* MgNi5 in Cmmm: PBEsol volume 11.2 Å³ per atom
* PbSn3SeS3 in Cm: rev-vdW-DF2 volume 25.4 Å³ per atom
* CaGa2SiN4 in I-42m: PBEsol volume 11.6 Å³ per atom
* ScZr3Cu4 in P4/mmm: r2SCAN volume 17.2 Å³ per atom
* FeSi-type OsSi: PBEsol volume 13.4 Å³ per atom [observed: volume 13.22 Å³/atom (diffraction)]
* TaTi2O6 in P4_2/mnm: PBEsol volume 10.8 Å³ per atom
* Ir4Ni5 in I4/mmm: PBEsol volume 12.1 Å³ per atom
* Cu3AgCd2Ge2Te8 in C2: r2SCAN volume 29.4 Å³ per atom